Simulation summary

Compound & Symmetry & System & Functional & Result & experiment \\
\hline
dilithium oxide & P42/mnm & biaxial ε_∥ = +3%, (001) plane & HSEsol & calculated direct band gap 4.611 eV & - \\
CdMgS2 & P3m1 & - & PBEsol & calculated direct band gap 1.872 eV & - \\
Cs3NaAuI2Cl & Pm & - & DD-r2SCANH & calculated direct band gap 5.316 eV & - \\
Mg2O3Zn & Immm & at 2 GPa & optB88-vdW & calculated direct band gap 3.502 eV & - \\
aluminum orthoniobate & P2/c & +2% (100) biaxial strain, out-of-plane dimension fixed & GW (G0W0 from PBEsol) & calculated direct band gap 4.969 eV & - \\
3R-CuO2Sc & - & - & HSE06 & calculated direct band gap 3.687 eV & optical gap = 3.88 eV (3-layer polytype, powder, UV-vis absorption spectra) \\
F2NbO8TaZr2 & P2 & biaxial ε_∥ = +2.25%, (001) plane & HSE06 & calculated direct band gap 4.892 eV; energy relative to the unstrained structure 12.56 meV atom⁻¹; average in-plane stress (σ_xx + σ_yy)/2 (tensile > 0) 6.497 GPa & - \\
rock-salt GaN & Fm-3m & +2% uniaxial strain along [001], other dimensions held & MVS & calculated direct band gap 3.588 eV & unstrained GaN (P63mc): band gap = 3.39 eV (bulk) \\